1. rhombohedral Mo₂TaTiO₆ (R3, No. 146): DFT-r2SCAN calculated bandgap energy 0.00 eV
2. Ca2Co3Cd (R-3m), spins 120° order: HISS calculated bandgap energy 0.00 eV
3. orthorhombic TiHf₂SiO₈ (Cmm2, No. 35): HSE03 calculated bandgap energy 3.45 eV
4. triclinic AuAg₂I₃Br₂ (P1̄, No. 2), at the lattice parameters of K₂AuI₃Br₂: GW (G0W0 from r2SCAN) calculated bandgap energy 0.79 eV
5. trigonal hafnium tungstate (HfW₂O₈) (P3̄m1, No. 164): HSE06+D3(BJ) calculated bandgap energy 5.10 eV
6. rock salt yttrium nitride, biaxial ε_∥ = -1%, (111) plane: DFT-HSE06 calculated bandgap energy 1.03 eV [measured: unstrained YN (Fm-3m): band gap = 1.5 eV]
7. trigonal SrBa₃Ge₂O₆ (P3̄m1, No. 164), at the lattice parameters of Ba₃SrSn₂O₆: DD-RSH-CAM+SOC calculated bandgap energy 3.92 eV
8. wurtzite-stannite copper cadmium germanium sulfide, (010)-plane biaxial strain: +1%, cell clamped out of plane: DFT-r2SCAN calculated bandgap energy 0.73 eV [measured: unstrained Cu2CdGeS4 (orthorhombic wurtzite-like, Pmn21): band gap = 2.05 eV (quoted from earlier experiment)]
9. rhombohedral tin disulfide (SnS₂) (R3̄m, No. 166), external pressure of 2 GPa: r2SCAN+D3(BJ) calculated bandgap energy 1.51 eV [measured: SnS2 (phase not stated) at ambient pressure: band gap = 2.18 eV (bulk)]
10. hexagonal GaB₂As₃ (P6₃mc, No. 186): HSEsol calculated bandgap energy 0.52 eV
11. trigonal NiLaO₆Br (P312, No. 149), at the lattice parameters of LaNiO₆I: DFT-HSE06 calculated bandgap energy 2.88 eV
12. tetragonal Ni₆CrSb (P4/mmm, No. 123), +1.6% strain along [110], no Poisson relaxation: DFT-PBEsol calculated bandgap energy 0.00 eV
13. MgSnH6 (P312): DFT-PBEsol calculated bandgap energy 0.57 eV
14. monoclinic H₄CdO₂F₂ (C2/m, No. 12): DFT-HSE06 calculated bandgap energy 5.63 eV
15. hexagonal niobium monosulfide (NbS) (P6̄m2, No. 187), biaxial ε_∥ = +1.5%, (0001) plane: DFT-HSE06 calculated bandgap energy 0.00 eV
16. C15 Co₂Nb, -1.2% [111] uniaxial strain: DFT-PBEsol calculated bandgap energy 0.00 eV [measured: unstrained Co2Nb (MgCu2 type, Fd-3m): band gap = 0 eV (a metal, no gap)]
17. orthorhombic Ga₂Ba₃Ge₂ (Immm, No. 71): HISS calculated bandgap energy 0.00 eV
18. rhombohedral LaSrPSe (R3m, No. 160): DFT-HSE06 calculated bandgap energy 1.60 eV
19. monoclinic Al₅BN₅P (Cm, No. 8), at the lattice parameters of Ga₅BN₅P: DFT-HSE06 calculated bandgap energy 1.46 eV
20. Cd4Sn2STe5 (P3m1): DFT-HSE06 calculated bandgap energy 0.00 eV
21. C18H10Te4 (P-1), at 1.5 GPa: r2SCAN+D3(BJ) calculated bandgap energy 0.00 eV
22. rhombohedral ordered Mg₀.₈Hg₀.₂Te (R3̄m, No. 166), external pressure of 4 GPa: DFT-PBEsol calculated bandgap energy 0.00 eV
23. trigonal GaCo₃Mn₂ (P3̄m1, No. 164): PBEsol+DMFT calculated bandgap energy 0.00 eV
24. triclinic Cu₃Na₃As₂Se₂S₆ (P1, No. 1), at the lattice parameters of Na₃Cu₃P₂Se₂S₆: B3LYP calculated bandgap energy 2.27 eV